Simulation summary

Within HSE06, LiAgO (space group #139) is found to have a computed min. direct gap of 3.07 eV.

Within r2SCAN, YPt2B (space group P6222) is found to have a crystallographic density D$_{x}$ of 12.50 g cm⁻³, a signed distance to the hull of all other phases (positive above) of -83 meV atom⁻¹, a cohesive energy of 6.52 eV/atom and a density of states at the Fermi level of 0.20 per eV per atom.

Cs$_{4}$Au$_{3}$F$_{13}$ (space group #12) was studied in r2SCAN, where its net spin moment equals 0.00 μ_B/atom.

In experiments on AgBr (Fm-3m), the cohesive energy is 118.7 kcal/mol, or 2.574 eV per atom (298 K). rock-salt silver bromide was studied in AFQMC on cohesion (with the RPA's size correction), where its AFQMC cohesive energy equals 2.65 eV/atom and its correlation share of E$_{coh}$ equals 42 %.

Ba$_{2}$Sr$_{2}$Co$_{2}$Fe$_{2}$O$_{9}$ (space group #123) was studied in r2SCAN, where its heat of formation equals -2.17 eV/atom.

Zn2SiS4 (space group Pmn21) was studied in r2SCANh, where its net spin moment equals 0.00 μ_B/atom.

In the lab, BiSBr (Pnma) shows a density of 6.83 g/cm³ (298 K, X-ray). demicheleite-(Br) (bismuth sulfobromide) was studied in r2SCAN+D4, where its crystallographic density D$_{x}$ equals 6.40 g cm⁻³ and its signed distance to the hull of all other phases (positive above) equals -35 meV atom⁻¹.

GeRuO4 (space group I41md) was studied in r2SCAN, where its net spin moment equals 0.00 μ_B/atom.

Within optB86b-vdW, IrTeBr (space group #198) is found to have a computed band-gap energy of 0.00 eV.

GdYF$_{6}$ (space group #147) was studied in r2SCAN, where its crystallographic density D$_{x}$ equals 5.45 g cm⁻³, its signed distance to the hull of all other phases (positive above) equals 20 meV atom⁻¹ and its cohesive energy equals 6.11 eV/atom.

Measurements on Ag2S (P21/c) find a volume of 17.97 Å³/atom (diffraction). Within r2SCAN+D4, silver sulfide (space group #141) is found to have a volume per atom of 20.1 Å³ per atom.

Within r2SCAN, CuMn$_{2}$SbO$_{6}$ (space group #146) is found to have a computed min. direct gap of 0.36 eV.

Li$_{2}$MnN$_{2}$ (space group #141) was studied in r2SCAN, where its heat of formation equals -0.36 eV/atom.

Within r2SCAN, protactinium pentafluoride (space group #155) is found to have a net spin moment of 0.00 μ_B/atom.

Within HSE06+D3, Na2Mg(SO3)2·2H2O (space group P-1) is found to have a computed band-gap energy of 6.62 eV.

PtBrCl (space group P-1) was studied in r2SCAN+rVV10, where its computed band-gap energy equals 0.92 eV.

Within PBE, Ho$_{3}$Pd$_{3}$GaGe$_{2}$ (space group #189) is found to have a heat of formation of -0.95 eV/atom.

Within r2SCAN, RbMn$_{2}$CuAs$_{2}$ (space group #129) is found to have a maximum magnetic moment on an individual atom of 4.01 μB, a saturation magnetization of 0.00 T and an energy of the lowest non-ferromagnetic order relative to the ferromagnetic state of -366 meV per magnetic atom.

Within r2SCAN, MnRhPdSb (space group #216) is found to have a maximum magnetic moment on an individual atom of 4.12 μB, a saturation magnetization of 0.80 T, an abs((N_↑ − N_↓)/(N_↑ + N_↓)) at E$_{F}$ of 6 % and an energy of the lowest non-ferromagnetic order relative to the ferromagnetic state of 26 meV per magnetic atom.

Within r2SCAN, Lu$_{2}$Pt (space group #62) is found to have an incompressibility of 86 GPa.

Within HSE06, PdSe$_{6}$Cl$_{2}$ (space group #14) is found to have a computed min. direct gap of 1.93 eV.

Within r2SCAN, Cs$_{3}$AlH$_{4}$I$_{2}$ (space group #125) is found to have a net spin moment of 0.00 μ_B/atom.

Cu$_{2}$WO$_{5}$ (space group #2) was studied in r2SCAN, where its computed band-gap energy equals 0.68 eV.

Within r2SCAN, Fe$_{2}$Co$_{3}$IrSi$_{2}$ (space group #115) is found to have a net spin moment of 1.46 μ_B/atom.

RbKPtC$_{2}$ (space group #156) was studied in r2SCAN+rVV10, where its heat of formation equals -0.13 eV/atom.

Within r2SCAN+rVV10, rhombohedral SbSiTe3 (space group R-3) is found to have a net spin moment of 0.00 μ_B/atom.

potassium hexafluoroaluminate (space group #225) was studied in an optimally tuned hybrid (PBE-based), where its computed direct–fundamental bandgap difference (optimally tuned hybrid functional) equals 0.00 eV, its tuned short-range exact-exchange mixing parameter equals 47.2 % and its quadratic spread of the Wannier function used to tune the functional equals 0.61 Å².

Within r2SCAN, CsInBr$_{4}$ (space group #82) is found to have an electronic dielectric permittivity ε$_{el}$ (r2SCAN meta-GGA) of 3.18.

Within r2SCAN, NbBe$_{12}$ (space group #139) is found to have a volume per atom of 8.7 Å³ per atom.

ScHf$_{2}$B$_{5}$C (space group #38) was studied in r2SCAN, where its net spin moment equals 0.00 μ_B/atom.

Within PBE, LuAuS$_{2}$ (space group #166) is found to have a crystallographic density D$_{x}$ of 7.03 g cm⁻³, a signed distance to the hull of all other phases (positive above) of 28 meV atom⁻¹ and a cohesive energy of 4.61 eV/atom.

Within HSE06, AgGaI4 (space group P-42c) is found to have a computed band-gap energy of 3.36 eV.